First-principles data

r2SCAN+D3(BJ) gives Sn$_{5}$PbAs$_{6}$ (#8) a cell volume per atom of 28 Å3/atom.

BEEF-vdW predicts that Cu$_{4}$ZrTe$_{4}$ (#121) has a cell volume per atom of 26 Å3/atom.

rVV10 predicts that W$_{3}$SSe$_{5}$ (#156) has a cell volume per atom of 21 Å3/atom.

PET-OMat-S (machine-learned potential) gives changchengite (IrBiS) a cell volume per atom of 20 Å3/atom.

MACE-MPA-0 (machine-learned potential) predicts that RhPtAl$_{2}$ (#123) has a cell volume per atom of 14 Å3/atom.

MACE-MPA-0 (machine-learned potential) gives AgInSe$_{2}$ (#166) a cell volume per atom of 23 Å3/atom. As measured, AgInSe2 (I-42d) has a volume of 27.00 Å³/atom (diffraction).

r2SCAN+SOC predicts that La$_{2}$Rh$_{2}$Sb (#71) has a cell volume per atom of 23 Å3/atom.

HSE12+SOC predicts that LaNiZnAl (#160) has a cell volume per atom of 20 Å3/atom.

PBEsol gives PdAuCu$_{2}$ (#160) a cell volume per atom of 14 Å3/atom.

r2SCAN gives ZrMoSi$_{2}$ (#25) a cell volume per atom of 16 Å3/atom.

revTPSS predicts that NaRhO2 (R3m) has a cell volume per atom of 11 Å3/atom. Experimentally, NaRhO2 (R-3m) has a volume of 10.75 Å³/atom (diffraction).

r2SCAN gives PtPd3 (P-6m2) a cell volume per atom of 15 Å3/atom.